Simulation summary

According to DFT-LDA, layered hexagonal (held flat) GaN with Zn on 6.25% of the cation sites and compensating vacancies on 2.08% of the N sites (stress-free, one quasi-random Ga45Zn3N47 cell) (remark: not checked against measurements) has a lattice constant a of 3.296 Å and a lattice constant c of 4.637 Å.
At the DFT-LDA level, GaN:Mg,O (layered hexagonal, planarity enforced, Mg = 8.33% of cations, O = 8.33% of anions) (stress-free, one quasi-random Ga44Mg4N44O4 cell) (remark: not checked against measurements) shows a lattice constant a of 3.299 Å and a lattice constant c of 4.613 Å.
According to r2SCAN meta-GGA, wurtzite-structure AlN with 50% of its cation sites occupied by In (stress-free, one quasi-random Al24In24N48 cell) (remark: not checked against measurements) has a lattice constant a of 3.322 Å and a lattice constant c of 5.350 Å.
According to DFT-LDA, CaZrO₃ perovskite ((111) film at +2% biaxial strain, space group P21/c, pseudocubic axes a ≤ b ≤ c) (remark: not checked against measurements) has a lattice constant a of 3.967 Å, a lattice constant b of 3.967 Å, a lattice constant c of 4.001 Å, a volume per formula unit of 62.88 Å³, a mean bond angle at the anions that join octahedra of 144.5 degrees and a largest deviation of a cell angle from 90° of 2.0 degrees.
According to GGA-PBEsol, B3 (zinc blende) GaN containing 6.25 at.% substitutional Ca (cation-site basis) and 2.08% compensating V_N (N-site basis) (stress-free, one quasi-random Ga45Ca3N47 cell) (remark: not checked against measurements) has a lattice constant a of 4.540 Å.
At the DFT-LDA level, Na-Ga co-doped wurtzite ZnO with 25% Na and 25% Ga on the cation sites (stress-free, one quasi-random Zn24Na12Ga12O48 cell) (remark: not checked against measurements) shows a lattice constant a of 3.263 Å and a lattice constant c of 5.190 Å.
According to GGA-PBEsol, wurtzite-structure AlN with 25% of its cation sites occupied by Sc ((0001) film at +3% biaxial strain, one quasi-random Al36Sc12N48 cell) (remark: not checked against measurements) has a lattice constant a of 3.323 Å and a lattice constant c of 4.790 Å.
According to DFT-LDA, ZB AlN containing 4.17% magnesium and 4.17% silicon (cation basis) (stress-free, one quasi-random Al44Mg2Si2N48 cell) (remark: not checked against measurements) has a lattice constant a of 4.346 Å.
According to GGA-PBEsol, anatase TiO2 with 1 Y for Ti and 1 Ta for Ti in 16 formula units (lowest arrangement found, stress-free, space group P1, the ideal anatase cell's axes a ≤ b) (remark: not checked against measurements) has a lattice constant a of 3.802 Å, a lattice constant b of 3.803 Å, a lattice constant c of 9.736 Å, a volume per formula unit of 35.19 Å³ and a largest deviation of a cell angle from 90° of 0.4 degrees.
According to GGA-PBEsol, polar orthorhombic (Pca21) ZrO2 ((011) film at -3% biaxial strain) (remark: not checked against measurements) has a lattice constant a of 5.099 Å, a lattice constant b of 5.067 Å and a lattice constant c of 5.063 Å.
According to GGA-PBEsol, Er-substituted GaN in the rocksalt structure (Er cation-site fraction 41.7%) (stress-free, one quasi-random Ga28Er20N48 cell) (remark: not checked against measurements) has a lattice constant a of 4.562 Å.
According to GGA-PBEsol, anatase TiO2 with 3 Ga for Ti and 1 interstitial Ga in 12 formula units (lowest arrangement found, stress-free, space group P1, the ideal anatase cell's axes a ≤ b) (remark: not checked against measurements) has a lattice constant a of 3.815 Å, a lattice constant b of 3.823 Å, a lattice constant c of 9.540 Å, a volume per formula unit of 34.78 Å³ and a largest deviation of a cell angle from 90° of 0.2 degrees.
According to DFT-LDA, NaCl-type ZnO with 8.33% Li and 8.33% Ga substitution on the cation sublattice (stress-free, one quasi-random Zn40Li4Ga4O48 cell) (remark: not checked against measurements) has a lattice constant a of 4.196 Å.
According to RPBE, cubic MgAg₂Zn intermetallic [Fm3̄m] has a lattice constant a of 6.5889 Å. Measurements on it find a = 6.452 Å (diffraction).
According to RPBE, Pt2Si [I4/mmm] has a lattice constant a of 3.989 Å and a lattice constant c of 6.048 Å. In experiments on it, a = 3.93, c = 5.92 Å (ZrH2 type).
At the DFT-LDA level, B3-type GaN:Zr with cation-site occupancies of 12.5% Zr and 4.17% compensating vacancies (stress-free, one quasi-random Ga40Zr6N48 cell) (remark: not checked against measurements) shows a lattice constant a of 4.501 Å.